DFT results

formula	space group	case	theory	cell volume per atom [Å3/atom]	measured
trigonal Fe₇Al₂	P3̄m1, #164	at 9 GPa	SCAN+rVV10	11	-
tetragonal VCuAl	P4/nmm, #129	-	OFR2	13	-
tetragonal NaAgTe	P4/nmm, #129	-	DFT (PBEsol)	25	-
NbSiAs	P4/nmm	-2% biaxial strain in the (110) plane	HSE06 hybrid DFT	15	unstrained NbSiAs (P4/nmm): volume 16.04 Å³/atom (diffraction)